Simulation summary

When Rb$_2$MgZn$_2$S$_4$ in C2/m is calculated with GGA-PBEsol, the B$_0$ is 36 GPa.

When Na2O in P42/mnm is calculated with LDA, the B$_0$ is 48 GPa. Measurements on Na2O (Fm-3m) find a bulk modulus of 55.6 GPa (synchrotron powder X-ray diffraction in a diamond anvil cell).

When Ag₂BePbS₄ in I-42m is calculated with r²SCAN, the B$_0$ is 63 GPa.

We ran PET-MAD-S 1.6 (machine-learned potential) on Ba$_2$Cu$_2$HfS$_5$ in C2/m and found that its B$_0$ is 58 GPa.

We ran MACE-MPA-0 (machine-learned potential) on Hf$_5$RhNi$_4$ in P4/mmm and found that its B$_0$ is 144 GPa.

When PdCoNi$_2$B$_4$ in Pm is calculated with PET-OMat-S (machine-learned potential), the B$_0$ is 250 GPa.

We ran SevenNet-0 (machine-learned potential) on MoPt$_5$Cu$_4$ in P4/mmm and found that its B$_0$ is 212 GPa.

When Ti$_2$MnFeNi$_2$Al$_2$ in P$\bar{4}$m2 is calculated with MACE-MPA-0 (machine-learned potential), the B$_0$ is 148 GPa.

When Nb$_6$FeRu in Pm$\bar{3}$ is calculated with BEEF-vdW, the B$_0$ is 198 GPa.

We ran EAM (force field) on TaAlCo$_3$Ni in R3m and found that its B$_0$ is 161 GPa.

We ran Stillinger-Weber (force field) on Cd$_3$ZnSe$_2$Te$_2$ in R3m and found that its B$_0$ is 49 GPa.

When C4H12F2CuN20 in P4nc is calculated with r2SCAN+D3(BJ), the B$_0$ is 29 GPa.

We ran SevenNet-l3i5 (machine-learned potential) on monoclinic Nb6C5 in C2/m and found that its B$_0$ is 233 GPa.

We ran GGA-PBEsol on Hf$_7$Mo in P4/mmm and found that its B$_0$ is 114 GPa.

When SbS$_2$ in C2/m is calculated with rev-vdW-DF2, the B$_0$ is 24 GPa.

We ran PET-OMat-S (machine-learned potential) on Mn2SnSe4 in I-42m (on the lattice of Mn2GeSe4) (remark: doubtful: it relaxed to a cell whose proportions differ from the given one's by over 8%) and found that its B$_0$ is 30 GPa.